Simulation summary

As measured, LaVO4 (I41/amd) has a = 7.457, c = 6.548 Å (powder). With r²SCAN, we obtain for tetragonal LaVO4 (I41/amd) a lattice constant a of 7.467 Å and a lattice constant c of 6.543 Å.

With r²SCAN, we obtain for Ba1 Si1 Sr1 (No. 216) a calculated band gap of 0.36 eV.

With HSE06, we obtain for Ac1 H1 O2 (No. 11) a shortest distance between two atoms of 0.959 Å.

With HSE06, we obtain for a substitutional In impurity at the Mg site (InMg) in Hg1 Mg1 P4 Si2 (No. 82) (substituted fraction x = 1/8) (remark: doubtful: it includes the strain energy of another functional's geometry) a substitution energy of 1.98 eV.

With MACE-MPA-0 (machine-learned potential), we obtain for a substitutional Ga impurity at the Mg site (GaMg) in ilmenite-type magnesium titanate (substituted fraction x = 1/8) a substitution energy of 2.27 eV.

With HSE06, we obtain for Fe4 Rh5 Zn1(110) (No. 123) (4.2 Å slab) a net magnetic moment of 1.88 μB per atom.

With HSEsol, we obtain for B1 Pd3 (No. 62) a density of states within about 0.4 eV of the Fermi level of 0.279 states/eV per atom.

Calculations on In1 Zr2 (No. 12) with r2SCAN+rVV10 yield a volume of 22.5 Å³ per atom.

With r²SCAN, we obtain for a substitutional W impurity at the Cu site (WCu) in 3R β-CuCNS (No. 160) (substituted fraction x = 1/8) a substitution energy of 4.32 eV.

With PBEsol, we obtain for a neutral S vacancy defect (VS) (next to 4 La) in H1 La1 S2 (No. 11) (32-atom supercell) (remark: doubtful: the moment doesn't fit the electron count, so bands are partly filled on this k-mesh) a net spin moment of the cell of 0.928 μB and a largest spin moment on one atom of 0.065 μB.

Calculations on a slab model of the (10-10) surface of beryllium nitride (about 7 Å thick, with zinc in place of the outermost beryllium) with HISS yield a calculated smallest direct gap of 3.046 eV.

With r2SCAN+D3(BJ), we obtain for a substitutional Bi impurity at the Te site (BiTe) (site 4 of 4) in Ga8 S3 Se1 Te4 (No. 6) (substituted fraction x = 1/8) (remark: doubtful) a substitution energy of 1.48 eV.